DFT results

| formula | symmetry | system | experiment | method | remark | highest-frequency Γ mode without LO–TO splitting [1/cm] |
|---|---|---|---|---|---|---|
| PbS | P21/m | pressure: 1.5 GPa | PbS (Fm-3m) at ambient pressure: highest zone-centre phonon = 65 cm⁻¹ (at 300 K) | DFT (r2SCAN) | without LO-TO splitting | 267 |
| KNaLiVS4 | I-4 | - | - | DFT-PBEsol | without LO-TO splitting | 468 |